Calculated properties

Task: estimate the the Bethe-Salpeter equation (on r2SCAN's bands) result for KSiF₅·H₂O (space group Cm) (gap: HSE06).
Answer: S1 exciton binding energy (BSE) 1.606 eV, E(first bright exciton) − E(S1) 0.000 meV, first bright exciton's total oscillator strength 0.15 per nm³, oscillator strength of the first bright exciton along its strongest polarization direction 0.4 per nm³ and singlet–triplet energy gap ΔEST 338.5 meV

Q: What does DFT-HSE06 give for OsSbTe (space group P2₁/c)?
A: The theoretical electronic band gap is 1.42 eV.

Q: What does DFT-HSE06 give for BaSr2Br6 (space group I4/mmm)?
A: The theoretical direct gap Eg^dir is 5.57 eV.

Task: estimate the DFT-r2SCAN result for AgPt₃ (space group I4/mmm).
Answer: net spin moment 0.17 μB per atom

Task: estimate the a learned potential, quasi-harmonic to first order, on a structure that the potential relaxed and DFT didn't result for Tl2HgI4 (space group P21).
Answer: MLIP-predicted CLTE at room temperature, averaged over the three axes 35.0 10⁻⁶/K, average Grüneisen parameter at room temperature from a machine-learning potential 1.50 and thermal pressure coefficient αK_T at room temperature (MLIP) 1.57 MPa/K

Q: What does r2SCAN+rVV10 give for AcBrO (space group P4/nmm)?
A: The formation enthalpy is -3.35 eV/atom.

Task: estimate the DFT-PBEsol result for MgRe₄Si₂ (space group P4₂/mnm).
Answer: formation enthalpy -0.18 eV/atom

Q: What does DFT-r2SCAN give for Sr3Fe2ScO8 (space group P4/mmm)?
A: The density is 4.95 g/cm^3, the atomization energy per atom is 5.58 eV/atom and the density of states at the Fermi level is 0.137 per eV per atom.

Q: What does r2SCAN+U give for Ba2NiRhO6 (space group Fm-3m)?
A: The formation enthalpy is -1.90 eV/atom.

Task: estimate the PBEsol+DMFT at 600 K with a fixed double counting, paramagnetic result for Fe₄Ge₄Sc₃ (space group Immm) (double counting: fixed, kelvin: 600).
Answer: theoretical paramagnetic-phase band gap from dynamical mean-field theory 0.0 eV, DMFT mass enhancement 2.5, γ_DMFT per f.u. 103.8 mJ/(mol K²), largest long-lived local moment of the paramagnet along a single axis from dynamical mean-field theory 1.3 μB and largest equal-time local moment along one axis in DMFT 2.11 μB

Task: estimate the DFT-r2SCAN result for O₇PoV₂ (space group F222).
Answer: density 3.39 g/cm^3, energy relative to competing phases 204 meV/atom and atomization energy per atom 5.01 eV/atom

Q: What does DFT-PBE give for Sc5Ni2Si (space group I4/mcm) (no spin)?
A: The formation enthalpy is -0.49 eV/atom.

Q: What does r2SCAN+rVV10 give for Br₉Cs₃P₂ (space group R3m)?
A: The mean atomic volume is 32.7 Å³/atom.

Q: What does DFT-r2SCAN give for Al₃AuZr₂ (space group P6₃/mmc)?
A: The formation enthalpy is -0.69 eV/atom.

Q: What does DFT-PBE give for B2 CoHf (space group Pm3̄m)?
A: The mean atomic volume is 15.9 Å³/atom.
Experimentally, it has a volume of 15.84 Å³/atom (diffraction).

Q: What does DFT-r2SCAN give for K₂Se₃Th (space group C2/m)?
A: The formation enthalpy is -1.87 eV/atom.

Q: What does DFT-r2SCAN give for PbSe₂Sn (space group R3̄m)?
A: The theoretical direct gap Eg^dir is 0.10 eV.

Task: estimate the DFT-PBE result for Be₆N₈Si₃ (space group P4̄m2).
Answer: theoretical electronic band gap 0.00 eV

Task: estimate the r2SCAN+rVV10 result for Cl₆Mo₃Te₆W₂ (space group P1).
Answer: density 6.40 g/cm^3, energy relative to competing phases 51 meV/atom and atomization energy per atom 4.03 eV/atom

Task: estimate the DFT-r2SCAN result for CaLaNi8C2 (space group P6/mmm).
Answer: net spin moment 0.00 μB per atom

Q: What does r2SCAN+U+rVV10 give for VMoF6 (space group P4/mmm)?
A: The net spin moment is 0.00 μB per atom.

Task: estimate the r2SCAN+rVV10 result for Ca5Ga2As6 (space group Pbam).
Answer: shear modulus of elasticity 39 GPa and elastic modulus 95 GPa

Q: What does r2SCAN+rVV10 give for Be2Al2Se5 (space group P21)?
A: The density is 4.07 g/cm^3, the energy relative to competing phases is 19 meV/atom and the atomization energy per atom is 4.16 eV/atom.

Task: estimate the DFT-r2SCAN result for Mn2Rh4AlSn (space group P4/mmm).
Answer: theoretical electronic band gap 0.00 eV

Task: estimate the DFT-r2SCAN result for Ga₇Li₂ (space group C2/m).
Answer: net spin moment 0.00 μB per atom

Task: estimate the r2SCAN+U result for Al₂MnNiO₆ (space group R3̄).
Answer: theoretical electronic band gap 1.23 eV

Task: estimate the DFT-HSE06 result for Cu₂LiO₂ (space group Pnma).
Answer: theoretical direct gap Eg^dir 2.56 eV

Task: estimate the DFT-PBE result for SrAu5 (space group P6/mmm).
Answer: mean atomic volume 21.9 Å³/atom
In the lab, SrAu5 (P6/mmm) shows a volume of 21.10 Å³/atom (diffraction).

Q: What does r2SCAN+rVV10 give for AsCaNa (space group F4̄3m)?
A: The mean atomic volume is 27.3 Å³/atom.

Task: estimate the r2SCAN+rVV10 result for MnN₂Na₂ (space group P3̄m1).
Answer: mean atomic volume 13.7 Å³/atom

Q: What does G0W0 from r2SCAN give for AlPO4 (space group Cmcm)?
A: The lowest direct Eg^QP (G0W0 from r2SCAN) is 9.09 eV and the ΔEg (direct minus fundamental, G0W0 from r²SCAN) is 0.10 eV.

Q: What does DFT-r2SCAN give for Cl₂ITi (space group C2/m) (bands: r2scan)?
A: The energy width W of the d bands nearest the Fermi level is 0.84 eV, the largest transfer integral within the frontier d-band manifold is 0.143 eV, the dimensionality of the strong-hopping network is 2 and the spread of the on-site energies of the frontier d orbitals is 0.15 eV.